r2SCAN run on Ag2MgHgAs2S6 (P1), -0.75% uniaxial strain along [100] finished: V/N = 22 Å3/atom
PET-OMat-S (machine-learned potential) run on cubic In₂Cu (Fm3̄m) finished: lowest zone-center optical phonon frequency (negative if imaginary) = 111.8 cm⁻¹
PBEsol run on rhombohedral ScInO₃ (R3c), at 12 GPa finished: me* = 0.40 m₀
PBEsol run on tetragonal ordered Zr₀.₅Ti₀.₅N (P4/mmm) (remark: doubtful: it includes the strain energy of another functional's geometry) finished: formation energy = -1.9 eV atom⁻¹
PBEsol run on orthorhombic ordered Mg₀.₂₅Zn₀.₇₅O (Amm2), -3.6% uniaxial strain along [010], other dimensions held (remark: without LO-TO splitting) finished: highest Γ-point phonon frequency = 578 cm⁻¹
PBE run on MnP-type WP (Pnma), +2.25% biaxial strain in the (001) plane finished: V/N = 15 Å3/atom; vs experimental value: unstrained WP (Pnma): volume = 14.39 Å³/atom (diffraction)
LDA run on orthorhombic ordered Hf₁.₅Zr₀.₅N (Imma) finished: near-Fermi-level density of states (DOS, window half-width ≈ 0.4 eV) = 0.455 states/eV per atom
LDA run on CuZnO2 (P3m1) finished: near-Fermi-level density of states (DOS, window half-width ≈ 0.4 eV) = 0.648 states/eV per atom, highest spin moment of any atom = 0.000 μB
r2SCAN run on hexagonal molybdenum mononitride (MoN) (P6₃/mmc), +3% biaxial strain in the (0001) plane, other dimensions held finished: near-Fermi-level density of states (DOS, window half-width ≈ 0.2 eV) = 0.413 states/eV per atom
MACE-MPA-0 (machine-learned potential) run on trigonal InAl₅N₅Sb (P3m1), +2% biaxial strain in the (0001) plane, other dimensions held finished: energy relative to the unstrained structure = 10.82 meV per atom, average of the two in-plane principal stresses (tension taken as positive) = 6.117 GPa
PBE+D3(BJ) run on hexagonal aluminum tantalate (AlTaO₄) (P6̄m2) finished: formation energy = -2.0 eV atom⁻¹
PBEsol run on hexagonal ordered Sn₀.₅Ge₀.₅ (P6₃mc) finished: modulus of rigidity (Hill average) = 31.37 GPa, E_VRH = 78.61 GPa, elastic stiffness c11 = 98.60 GPa, elastic stiffness c12 = 35.63 GPa, elastic stiffness c13 = 22.78 GPa, elastic stiffness c33 = 117.9 GPa
r2SCAN run on LiCdCrF6 (P-31c) finished: highest spin moment of any atom = 2.870 μB
PBEsol run on ordered W₀.₅Mo₀.₅Te₂, atomically thin sheet, -1% biaxial strain in its plane finished: avg. NN distance rNN = 2.702 Å, thickness excluding van der Waals radii = 3.646 Å, minimum first-shell distance around Te = 2.701 Å, distance from tellurium to the furthest atom in its first coordination sphere = 2.707 Å
r2SCAN run on monoclinic YAlTaNbO₈ (P2), on the lattice of YScTaNbO8 (remark: doubtful) finished: me* = 3.71 m₀
PET-OMAD-S (machine-learned potential) run on trigonal AgPd₂AuIn₂ (P3m1), -0.8% biaxial strain in the (11-20) plane finished: V/N = 17 Å3/atom
LDA run on In2Ga (Fmmm), Fmm2 order finished: computed bandgap energy = 0.0 eV
PBE+D3(BJ) run on hexagonal ordered W₀.₂₅Mo₀.₇₅S₂ (P6̄m2), +1% biaxial strain in the (0001) plane finished: a-axis length = 3.181 Å, lattice parameter c = 24.09 Å, volumetric mass density = 5.729 g cm⁻³, avg. NN distance rNN = 2.408 Å, minimum first-shell distance around S = 2.406 Å, distance from sulfur to the furthest atom in its first coordination sphere = 2.413 Å
PBEsol run on orthorhombic ordered GaAs₀.₇₅P₀.₂₅ (Pmm2) (remark: without LO-TO splitting) finished: highest Γ-point phonon frequency = 348 cm⁻¹
LDA run on trigonal PtMoSe₃Te (P3m1) (remark: doubtful: it includes the strain energy of another functional's geometry) finished: formation energy = -0.2 eV atom⁻¹
SevenNet-l3i5 (machine-learned potential) run on cubic SnZrO₃ (Pm3̄m), started as Pmmm finished: total-energy difference E − E_Pm3̄m = 0.00 meV per atom
r2SCAN+D3(BJ)-ATM run on rhombohedral MoSeTe (R3m), +4.5% shear strain between [1-100] and [0001] finished: hole effective mass (harmonic mean over directions) = 1.098 m₀, energy relative to the unstrained structure = 2.525 meV per atom, shear stress τ = 0.822 GPa
PBE run on rhombohedral ordered In₀.₄Al₀.₆As (R3m) finished: V/N = 26 Å3/atom
PET-OMAD-S (machine-learned potential) run on ferroelectric orthorhombic zirconia, +0.5% biaxial strain in the (001) plane finished: lowest zone-center optical phonon frequency (negative if imaginary) = 111.8 cm⁻¹